PBEsol+SOC gives antiperovskite La3AlC (+1.5% biaxial strain in the (001) plane) a computed electronic band gap of 0.00 eV. PBE0@PBE predicts that Ga3AlP4 [Amm2] (-1% biaxial strain in the (001) plane) has a computed electronic band gap of 2.86 eV. HSE06@PBE predicts that Ge3N4 [Fd-3m] (on the lattice of Si3N4) has a computed electronic band gap of 4.09 eV. LAK gives PbSnNb2O6 [P4/mmm] (+1.6% biaxial strain in the (100) plane) a computed electronic band gap of 0.00 eV. DFT (PBEsol) gives MnFe2Co [Immm] a computed electronic band gap of 0.00 eV. PBE0@PBE predicts that chalcopyrite BeSnAs2 [I-42d] has a computed electronic band gap of 1.81 eV. hybrid DFT (HSE06) predicts that LaTaO4 [P21/c] has a computed electronic band gap of 4.22 eV. hybrid DFT (HSE06) gives Sn3Bi2 [P-3m1] a computed electronic band gap of 0.00 eV. revTPSS gives Fe2S3 [R-3c] (+1.6% biaxial strain in the (0001) plane) a computed electronic band gap of 0.00 eV. GW (G₀W₀@PBE) predicts that cubic BAs [F-43m] has a computed electronic band gap of 1.78 eV. As measured, BAs (F-43m) has a band gap of 1.81 eV (cubic). DFT (PBEsol) predicts that Sc3InAlN5 [R3m] (+1% biaxial strain in the (0001) plane) has a computed electronic band gap of 0.57 eV. DFT (PBEsol) gives hexagonal LiO (+0.5% uniaxial strain along [11-20]) a computed electronic band gap of 2.12 eV. Experimentally, unstrained LiO (P63/mmc) has an optical gap of 3.0 eV (powder, 295 K, UV/Vis diffuse reflectance). GW (G₀W₀@PBE) predicts that Cd2SeS [P-4m2] has a computed electronic band gap of 1.44 eV. DFT (PBEsol) gives MnN2O6 [Pa-3] (+2% uniaxial strain along [111], other dimensions held) a computed electronic band gap of 1.29 eV. LAK predicts that CuSn4 [I4/mmm] (on the lattice of CuIn4) has a computed electronic band gap of 0.00 eV. DFT (PBEsol) gives SnPSe3 [P21/c] a computed electronic band gap of 1.23 eV. As measured, SnPSe3 (P21/c) has a band gap of 1.73 eV (single crystal). DFT (LDA) gives trigonal Te [P3121] (remark: doubtful: the gap is so narrow that the bands may be crossed or inverted) a computed electronic band gap of 0.03 eV. Experiment gives it a band gap of 0.33 eV. DFT (PBEsol) gives Pd4GeSi [P-6] (-0.5% biaxial strain in the (0001) plane) a computed electronic band gap of 0.00 eV. SCAN predicts that GeSi3 [C2] has a computed electronic band gap of 0.00 eV. PBE+D3(BJ) gives InS [C2/m] a computed electronic band gap of 0.79 eV. Measurements on InS (β, orthorhombic, Pnnm) find a band gap of 2.07 eV (indirect). DFT (PBE) predicts that PbZrO3 [P4mm] has a computed electronic band gap of 2.17 eV. DFT (LDA) predicts that Ga2Al3P5 [C2] has a computed electronic band gap of 1.46 eV. GLLB-SC predicts that ScYAl2O6 [P-3m1] (-3% biaxial strain in the (0001) plane) has a computed electronic band gap of 7.23 eV. hybrid DFT (HSE06) predicts that a sheet of WMoS2Se2 (+0.8% biaxial strain in its plane) has a computed electronic band gap of 2.06 eV.